Computed values

SevenNet-0 (machine-learned potential) gives InRh2YGe (space group P4/nmm) an atomic volume of 19.2 Å³/atom. TM predicts that AgRhMg5 (space group P4/mmm) has an atomic volume of 19.3 Å³/atom. GGA-PBEsol predicts that Cd2SSe (space group Fddd) (remark: doubtful: it relaxed to a cell whose proportions differ from the given one's by over 8%) has an atomic volume of 21.1 Å³/atom. PET-MAD-S 1.6 (machine-learned potential) gives SnSi2 (space group Pm) an atomic volume of 24.6 Å³/atom. HSE12s gives ScTl3C3 (space group P63/mmc) an atomic volume of 16.5 Å³/atom. PBEsol+D3 predicts that LiClF6 (space group R-3) (remark: doubtful: it relaxed to a cell whose proportions differ from the given one's by over 8%) has an atomic volume of 12.8 Å³/atom. rSCAN predicts that MgAs2O6 (space group P-31m) has an atomic volume of 9.9 Å³/atom. r2SCAN meta-GGA predicts that NiZrGe (space group Pnma) has an atomic volume of 15.5 Å³/atom. PET-MAD-S 1.6+D3(BJ) (machine-learned potential) gives Mg4ZnSSe4 (space group P1) (-2% uniaxial strain along [001]) an atomic volume of 24.3 Å³/atom. BEEF-vdW gives NbGeO4 (space group Cmmm) ((001) in-plane biaxial strain of +2%) an atomic volume of 11.3 Å³/atom. rev-vdW-DF2 gives S (sulfur) (space group P3_221) (under 0.5 GPa pressure) an atomic volume of 22.6 Å³/atom. As measured, S (Fddd) at ambient pressure has a volume of 25.32 Å³/atom (diffraction). r2SCAN meta-GGA predicts that GaAl2P2As (space group I4mm) ((110) in-plane biaxial strain of +1.5%) has an atomic volume of 17.3 Å³/atom.